Computed values

DFT (PBE) predicts that γ'-MoC (on the lattice of MoN) has an average nearest-neighbour interatomic distance of 2.175 Å and a ⟨d⟩ from the C site to its 6 NNs of 2.182 Å. PET-OMat-S (machine-learned potential) gives intermetallic Ni<sub>2</sub>AgAl (Fm-3m) a formation energy of -0.19 eV/atom. AM05 gives intermetallic TiAg<sub>2</sub> (I4/mmm) (at 9 GPa) an electronic density of states near the Fermi level (within about 0.2 eV) of 0.970 states/eV per atom and a mean magnitude of the group velocity on the Fermi surface of 3.981 10⁵ m/s. DFT (r2SCAN) predicts that indium aluminum arsenide (In<sub>2</sub>AlAs<sub>3</sub>) (I-4m2) (-1% uniaxial strain along [110]) has an atomic volume of 26.4 Å³/atom. CHGNet 0.3.0 (machine-learned potential) predicts that cubic SrVO<sub>3</sub> (Pm-3m) has an atomic volume of 11.9 Å³/atom. Measurements on it find a volume of 11.35 Å³/atom (diffraction). TPSS gives tungsten selenide (WSe<sub>3</sub>) (P6/mmm) (remark: doubtful: it includes the strain energy of another functional's geometry) an energy relative to the P-421m phase of 146.6 meV per atom. SCAN gives intermetallic PtPb<sub>4</sub> (P4/nbm) (at 1.5 GPa) (remark: doubtful: the k-mesh, or the interpolation on it, may be too coarse) an electronic density of states near the Fermi level (within about 0.2 eV) of 0.445 states/eV per atom. DFT (PBEsol) predicts that intermetallic Li<sub>3</sub>La (Pm-3m) has an atomic volume of 26.3 Å³/atom. DFT (PBEsol) predicts that intermetallic InCuNiSn (Pmm2) has an electronic density of states near the Fermi level (within about 0.2 eV) of 0.344 states/eV per atom. MACE-MPA-0 (machine-learned potential) gives lead gallium niobium oxide (Pb<sub>2</sub>GaNbO<sub>6</sub>) (P4/mmm) a C<sub>44</sub> of 65.20 GPa, a ν<sub>H</sub> of 0.301, an isotropic aggregate V<sub>P</sub> of 5.526 km s⁻¹, a polycrystalline transverse sound velocity of 2.947 km s⁻¹ and a θ<sub>D</sub> from the mean sound velocity of 414.7 K. DFT-LDA gives palladium bismuth aluminum bromide (Pd<sub>3</sub>Bi<sub>2</sub>AlBr<sub>2</sub>) (I-4m2) a computed electronic band gap of 0.00 eV. DFT (PBE) gives iron cobalt boride (Fe<sub>3</sub>Co<sub>5</sub>B<sub>4</sub>) (Amm2) a formation energy of -0.27 eV/atom.